Calculated properties

When CdHg2ZnTe4 (Cm) is calculated with Stillinger-Weber (force field), the B$_0$ is 45 GPa. We ran PBEsol on cubic Co$_3$MgC (Pm$\bar{3}$m, no. 221) (using the Co$_3$ZnC cell parameters) and found that its lowest zone-centre optic mode frequency (negative when imaginary) is 170.9 cm^-1. We ran r²SCAN+D3(BJ) on trigonal CsKNaP (P$\bar{3}$m1, no. 164) and found that its computed bandgap is 0.55 eV. When Ca6SiGeO2 (Fm-3m) is calculated with HSE06, the ΔH$_f$ is -1.55 eV/atom. When monoclinic NaLa$_2$RuO$_6$ (C2/m, no. 12) is calculated with HSE06 (remark: not the ground state), the cell volume per atom is 13.2 Å³/atom. As measured, NaLa2RuO6 (P21/c) has a volume of 13.24 Å³/atom (diffraction). When trigonal CdCo$_2$O$_3$ (P3m1, no. 156) is calculated with TM (remark: not the ground state), the ΔH$_f$ is -0.82 eV/atom. We ran r2SCAN on BaMgPF (P4/nmm) and found that its B$_0$ is 52 GPa. We ran r2SCAN on tetragonal AlHf$_4$N$_4$ (I4/m, no. 87) and found that its cell volume per atom is 12.3 Å³/atom. When orthorhombic AgSbSn (Amm2, no. 38) is calculated with r2SCAN, the ΔH$_f$ is 0.16 eV/atom. When tetragonal Ta$_2$CrFe (P4/mmm, no. 123) is calculated with HSE06 (remark: doubtful), the G$_{VRH}$ is 74.28 GPa, the E$_{VRH}$ is 192.6 GPa, the stiffness matrix element C11 is 298.0 GPa, the stiffness matrix element C12 is 101.8 GPa, the stiffness matrix element C13 is 100.0 GPa and the stiffness matrix element C33 is 230.7 GPa. When MnNb2O6 (C2/m) is calculated with r2SCAN (remark: without LO-TO splitting), the ω$_{max}$(Γ) is 840 cm^-1. When rhombohedral Ba$_2$AgAs (R$\bar{3}$m, no. 166) is calculated with r2SCAN, the ΔH$_f$ is -0.84 eV/atom. When monoclinic MgZn$_2$Cd$_3$Se$_3$Te$_3$ (Cm, no. 8) is calculated with PBEsol, the G$_{VRH}$ is 16.71 GPa, the E$_{VRH}$ is 44.74 GPa, the max. Γ phonon freq. (computed cell) is 238.2 cm^-1, the mixing energy relative to MgCdSeTe and ZnCdSeTe in the R3m structure is -0.381 meV/atom, the Poisson's ratio (Voigt–Reuss–Hill average) is 0.339 and the v$_L$ (polycrystal) is 3.575 km s⁻¹. When orthorhombic CuAg (Pmmn, no. 59) (using the AuAg cell parameters) is calculated with AM05, the density of states within about 0.2 eV of the Fermi energy is 0.300 states/eV per atom and the mean Fermi speed is 10.24 10⁵ m/s. When trigonal Ca$_2$MgTe$_3$ (P$\bar{3}$m1, no. 164) is calculated with PET-OMAD-S (machine-learned potential), the lowest zone-centre optic mode frequency (negative when imaginary) is 67.08 cm^-1, the average lattice thermal conductivity at 300 K is 4.213 W/m·K, the κ$_L$ (⊥ c, 300 K) is 4.082 W/m·K, the κ$_{ph}$ ∥ c at 300 K is 4.474 W/m·K and the average lattice thermal conductivity of the isotopically pure crystal at 300 K is 4.306 W/m·K. We ran HSE06 on TiNb2Ga (P4/mmm) and found that its computed bandgap is 0.00 eV. When cubic lithium arsenide (Fm$\bar{3}$m, no. 225) is calculated with PET-MAD-S 1.6+D3(BJ) (machine-learned potential), the cell volume per atom is 13.7 Å³/atom. When Li3As (P63/mmc) is measured, the volume is 16.27 Å³/atom (diffraction). We ran SevenNet-0 (machine-learned potential) on orthorhombic Zr$_2$ZnAl (Pmmm, no. 47) and found that its lowest zone-centre optic mode frequency (negative when imaginary) is 82.65 cm^-1. When rhombohedral AlGaSnI$_6$ (R3, no. 146) is calculated with HSE06+D3(BJ), the lowest zone-centre optic mode frequency (negative when imaginary) is 25.08 cm^-1. When orthorhombic Hg$_4$CdSe$_2$Te$_3$ (Imm2, no. 44) (under biaxial strain of -0.5% in the (010) plane) is calculated with Stillinger-Weber (force field), the cell volume per atom is 31.2 Å³/atom. We ran r2SCAN on monoclinic Sc$_2$CrN$_3$ (C2/m, no. 12) and found that its m$_h$* (harmonic average over directions) is 0.664 m0, its G$_{VRH}$ is 174.5 GPa, its E$_{VRH}$ is 414.7 GPa, its largest on-site spin moment is 2.557 μ_B, its Poisson's ratio (Voigt–Reuss–Hill average) is 0.188 and its v$_L$ (polycrystal) is 9.707 km s⁻¹. When tetragonal ordered Sn$_{0.5}$Si$_{0.5}$Se$_2$ (I$\bar{4}$, no. 82) is calculated with r2SCAN, the m$_e$* is 0.81 m0. When rhombohedral YSnN$_2$ (R$\bar{3}$m, no. 166) is calculated with PBEsol, the B$_0$ is 139 GPa. When trigonal CaIn$_2$Sn$_2$ (P$\bar{3}$m1, no. 164) is calculated with PBEsol, the ρ × λ parallel to the c axis is 46.19 10⁻¹⁶ Ω m². We ran r2SCAN on orthorhombic Ag$_2$GeTe$_3$ (Cmc2$_1$, no. 36) and found that its cell volume per atom is 31.4 Å³/atom. When CuAu-ordered copper indium telluride (P$\bar{4}$m2, no. 115) is calculated with MS-B86bl (remark: doubtful: the gap is so narrow that the bands may be crossed or inverted), the computed bandgap is 0.07 eV. As measured, CuInTe2 (chalcopyrite, I-42d) has a band gap of 0.98 eV. We ran LDA on tetragonal HfTiCu$_4$In$_2$ (P4/mmm, no. 123) and found that its cell volume per atom is 14.6 Å³/atom. When monoclinic Li$_2$SnPbBr$_6$ (Pm, no. 6) is calculated with r2SCAN, the one-third of the trace of the high-frequency dielectric tensor is 3.770 and the long-wavelength refractive index n$_∞$ averaged over polarisation directions is 1.942. We ran PBEsol on Hf2V4CN5 (P3m1) and found that its B$_0$ is 302 GPa. We ran r2SCAN on MgO (R3m) and found that its ρ is 2.821 g/cm³, its mean NN distance is 1.973 Å, its length of lattice vector a is 3.247 Å and its average Mg-site bond length (4 nearest neighbors) is 1.976 Å. Measurements on MgO (Fm-3m) find a density of 3.581 g/cm³. When tetragonal ordered W$_{0.5}$Mo$_{2.5}$Al (P$\bar{4}$m2, no. 115) is calculated with HSE06 (remark: doubtful: it includes the strain energy of another functional's geometry), the ΔH$_f$ is -0.21 eV/atom. When rhombohedral BSiPN$_4$ (R3, no. 146) is calculated with HSE06, the computed direct gap E$_g$,dir is 6.134 eV.